First-principles data

According to HSEsol, zinc-blende ZnSe (F-43m) has a theoretical direct band gap of 2.283 eV. Experiment gives it a band gap of 2.67 eV (cubic, 300 K).

According to r²SCAN+D3(BJ)-ATM, monoclinic gallium niobate (GaNbO4) (C2/m) has a theoretical direct band gap of 4.315 eV.

At the r²SCANh level, orthorhombic ordered Ge0.5Si0.5O2 (Cmmm) (-1% biaxial strain in the (001) plane) shows a theoretical direct band gap of 5.146 eV.

At the GW (G0W0@HSE06) level, SiSn (P63mc) shows a theoretical direct band gap of 1.044 eV.

At the GLLB-SC level, orthorhombic ordered Ge0.125Si0.875 (Pmm2) (+1% uniaxial strain along [001]) shows a theoretical direct band gap of 1.098 eV.

At the HSE06 level, tetragonal Sr3Sc2Cu2O5Te2 (I4/mmm) shows a theoretical direct band gap of 2.878 eV.

According to GW (G0W0@r²SCAN), rhombohedral ordered In0.4Al0.6As0.4Sb0.6 (R3m) (-3% biaxial strain in the (0001) plane) has a theoretical direct band gap of 1.240 eV.

According to HSE06, tetragonal ordered Ga0.2Al0.8P (I-4) (+1% biaxial strain in the (110) plane) has a theoretical direct band gap of 2.680 eV.

At the TASK level, AlBAs2 (R3m) shows a theoretical direct band gap of 1.188 eV.

According to LDA, GaAl4P2N3 (C2) has a theoretical direct band gap of 1.660 eV.

According to WC, rhombohedral Y2CS (R3m) has a theoretical direct band gap of 0.291 eV.

According to r2SCAN, monoclinic K2HfCl2I4 (C2/m) has a theoretical direct band gap of 2.524 eV.

At the PBEsol level, scheelite-type scandium vanadate (+1.5% biaxial strain in the (001) plane) shows a theoretical direct band gap of 2.383 eV. Experimentally, unstrained ScVO4 (I41/amd) has an optical gap of 3.49 eV (77 K, lowest band of the luminescence excitation spectrum).

According to PBEsol, KSr2O6I (R-3) (-1.5% biaxial strain in the (11-20) plane) has a theoretical direct band gap of 3.245 eV.

According to r2SCAN, tetragonal RbCdAs (P4/nmm) (on the lattice of KCdAs) has a theoretical direct band gap of 0.778 eV.

According to LDA, Na2ScGaS4 (I-4) has a theoretical direct band gap of 2.684 eV.

According to DD-r²SCANH, monoclinic SrN3Br (P21/m) (on the lattice of SrN3Cl) has a theoretical direct band gap of 6.391 eV.

At the HSE06 level, TiMnRhGe (F-43m) shows a theoretical direct band gap of 1.517 eV.

At the HSE06 level, CsLaTe2 (R3m) (+2.4% uniaxial strain along [11-20]) shows a theoretical direct band gap of 2.848 eV, an energy relative to the unstrained structure of 2.582 meV/atom and a tension-positive uniaxial stress of 0.785 GPa.

At the HSE06 level, rhombohedral CsLi2P (R-3m) shows a theoretical direct band gap of 1.259 eV.

According to TASK, chalcopyrite magnesium silicon arsenide has a theoretical direct band gap of 2.134 eV. Experimentally, it has a band gap of 1.83 eV.

At the HSE06 level, orthorhombic ordered Hf0.5Zr0.5O2 (Pmmn) (+0.75% shear strain between [010] and [100]) shows a theoretical direct band gap of 5.900 eV.

At the HISS level, Ga7As4Sb3 (R3m) (at 4 GPa) shows a theoretical direct band gap of 0.801 eV.

At the HSE06 level, In7PAs6 (R3m) (+1% uniaxial strain along [11-20]) shows a theoretical direct band gap of 0.416 eV, an energy relative to the unstrained structure of 0.711 meV/atom and a tension-positive uniaxial stress of 0.818 GPa.

According to DD-RSH-CAM, CdZn3SSe3 (P3m1) has a theoretical direct band gap of 2.367 eV.

According to DD-PBE0, BaZrN2 (P4/nmm) (at 12 GPa) has a theoretical direct band gap of 1.880 eV. Measurements on BaZrN2 (P4/nmm) at ambient pressure find a smallest direct gap of 1.99 eV (298 K, diffuse reflectance).

According to PBEsol, cubic CuGaC4N4 (P-43m) (-0.75% uniaxial strain along [111]) has a theoretical direct band gap of 3.318 eV.

According to PBEsol, orthorhombic ordered Ge0.3Si0.7 (Imm2) has a theoretical direct band gap of 0.311 eV.

At the mBEEF level, monoclinic AgTeO3 (P21/m) shows a theoretical direct band gap of 1.707 eV.

According to LDA, trigonal ZrTi2S3Se3 (P3m1) (on the lattice of ZrSn2S3Se3) (remark: doubtful: the gap is so narrow that the bands may be crossed or inverted) has a theoretical direct band gap of 0.080 eV.

At the HSE06+D3(BJ) level, ZrPtSSe3 (P3m1) (+2.25% biaxial strain in the (0001) plane, other dimensions held) shows a theoretical direct band gap of 0.938 eV, an energy relative to the unstrained structure of 13.13 meV/atom and a mean biaxial stress (tension positive) of 4.184 GPa.

At the PBEsol level, monoclinic YScSe2O6F2 (Pm) shows a theoretical direct band gap of 3.685 eV.